Calculated properties

HSE06 hybrid DFT run on Pt2Mo-type VNi2 (Immm), +3.6% biaxial strain in the (001) plane finished: volume per atom = 11.5 Å3/atom; vs experimental value: unstrained VNi2 (Immm): volume 11.57 Å³/atom (diffraction)
PET-OMat-S (machine-learned potential) run on Nb6IrCo (I4/mmm) finished: volume per atom = 17.0 Å3/atom
HSE06 hybrid DFT run on Cd4ZnSe3STe (C2), C2 order with 50% unlike pairs finished: volume per atom = 28.2 Å3/atom
DFT (PBEsol) run on Ca2LaAg2Ga7 (R-3m) finished: volume per atom = 19.7 Å3/atom
MACE-MPA-0 (machine-learned potential) run on Cu6Pb (R-3m) finished: volume per atom = 14.7 Å3/atom
HSE06 hybrid DFT run on In5AlP3Sb3 (Amm2), +0.8% uniaxial strain along [010] finished: volume per atom = 24.1 Å3/atom
r2SCAN meta-GGA run on SnS2 (P21/c) finished: volume per atom = 29.2 Å3/atom
PET-OMAD-S (machine-learned potential) run on Al4B2N2As3P (P1), at 5 GPa finished: volume per atom = 14.2 Å3/atom
PET-OMat-S (machine-learned potential) run on CoFe3Ni4 (P4/mmm) finished: volume per atom = 11.1 Å3/atom
r2SCAN meta-GGA run on MgCu2SiSSe3 (Cm), +1.6% biaxial strain in the (001) plane finished: volume per atom = 21.3 Å3/atom
PET-OMAD-S (machine-learned potential) run on alpha-Li3N, -1% biaxial strain in the (0001) plane finished: volume per atom = 10.6 Å3/atom; vs experimental value: unstrained Li3N (P6/mmm): volume 11.36 Å³/atom (diffraction)
DFT (PBEsol) run on cubic Laves phase ZrCr2, +3% biaxial strain in the (111) plane finished: volume per atom = 14.9 Å3/atom; vs experimental value: unstrained ZrCr2 (Fd-3m): volume 15.65 Å³/atom (diffraction)
MACE-MPA-0 (machine-learned potential) run on TiMoMn4 (F-43m), +1.6% biaxial strain in the (001) plane finished: volume per atom = 12.8 Å3/atom
SevenNet-0 (machine-learned potential) run on Cd7Se3Te4 (R3m) finished: volume per atom = 33.6 Å3/atom
PET-MAD-S 1.6 (machine-learned potential) run on LiTlTe2 (I-42d) finished: volume per atom = 34.0 Å3/atom
SevenNet-l3i5+D3(BJ) (machine-learned potential) run on LaFI2 (P63/mmc) finished: volume per atom = 30.2 Å3/atom